CuLi$_4$ [I4/m, tetragonal] was studied in HSEsol+SOC, where its calculated energy gap equals 0.00 eV.

A sheet of Mn2SSe2 [R-3m] (2 layers) was studied in LDA, where its calculated energy gap equals 0.00 eV.

The (11$\bar{2}$0) face of CdZn$_4$Se$_2$Te$_3$ [R3m, rhombohedral] (8.4 Å film) was studied in r2SCAN, where its calculated energy gap equals 2.12 eV.

MgTiO$_3$ [P$\bar{1}$, triclinic] was studied in HSE06, where its calculated energy gap equals 5.33 eV. When MgTiO3 (geikielite, R-3) is measured, the band gap is 3.7 eV.

Within HSE06, Gd2S3-type Y$_2$O$_3$ [Pnma, orthorhombic] is found to have a calculated energy gap of 4.32 eV. In the lab, Y2O3 (bixbyite, Ia-3) shows a band gap of 5.5 eV.

HfCoSi [Pnma] was studied in WC, where its calculated energy gap equals 0.00 eV.

Within r2SCAN, the (100) face of Nb$_5$Pd$_2$ [I4/mmm, tetragonal] (4.9 Å film) is found to have a calculated energy gap of 0.00 eV.

Within HSE06, the (001) face of CoNiSi [Pnma, orthorhombic] (3.5 Å film) is found to have a calculated energy gap of 0.00 eV.

The (0001) face of Co$_3$Ga$_4$ [R$\bar{3}$m, rhombohedral] (19.2 Å film) was studied in r2SCAN, where its calculated energy gap equals 0.00 eV.

Within r2SCAN, the (11$\bar{2}$0) face of Ti$_2$AgCu$_3$ [P3m1, trigonal] (6.7 Å film) is found to have a calculated energy gap of 0.00 eV.

The (10$\bar{1}$0) face of CaPtSn [P$\bar{6}$2m, hexagonal] (12.7 Å film) was studied in HSE06, where its calculated energy gap equals 0.00 eV.

Within HISS, Ta2WMoP4 [P-6m2] is found to have a calculated energy gap of 0.00 eV.